First-principles data

InGaAlAs3 [Pmm2], Cd_{In}, 1/4 substitution; PBEsol; lattice constant a: 4.037 Å; lattice constant b: 12.35 Å; lattice constant c: 5.871 Å; mean distance from the doped site to its 4 nearest neighbours: 2.602 Å; change in volume per atom: -0.347 %
B11 TiAu, Zr_{Ti}, 1/16 substitution; PET-OMat-S (machine-learned potential); substitution energy: 0.0 eV
α-GeSe [Pnma], sheet, 2 layers; HSE06@PBE; calculated smallest direct gap: 1.409 eV [lab value: GeSe (Pnma): smallest direct gap = 1.52 eV (nanostructure, 4 layers, diffuse reflectance)]
MnP-type PtGe [Pnma], (100) surface, 5.7 Å film; r2SCAN (remark: doubtful); density of states within about 0.2 eV of the Fermi level: 0.542 states/eV per atom
bcc Fe [Im-3m], Mo substituting for Fe, 1 in 32; MACE-MPA-0 (machine-learned potential); substitution energy: 0.2 eV
zircon-type ScAsO4, (110) surface, thickness t = 9.7 Å; PBE; electron affinity: 4.7 eV
SnSiO4 [P21/c], (010) surface, thickness t = 9.1 Å; PBEsol; calculated band gap: 2.0 eV
CoAuInBi [Pmn21]; PBEsol; volume: 20 Å³ per atom
Nb2S3Se [P3m1], Ta_{Nb} (site 4 of 4), 8.33% Ta doping; r2SCAN+D3(BJ)-ATM (remark: doubtful); density of states within about 0.4 eV of the Fermi level: 0.659 states/eV per atom
Si2SnC [P31m]; PBEsol (remark: doubtful: the gap is so narrow that the bands may be inverted); hole mass (harmonic mean over directions): 0.244 m_e
cubic MgO2; PBEsol; calculated widest gap near the Fermi level: 3.822 eV; calculated gap between filled and empty levels: 3.822 eV [lab value: MgO2 (Pa-3): optical gap = 4.41 eV (nanostructure, UV-Vis absorption)]
La2Ni2In [P4/mbm], (100) surface, thickness t = 11.3 Å; PBEsol; work function: 2.7 eV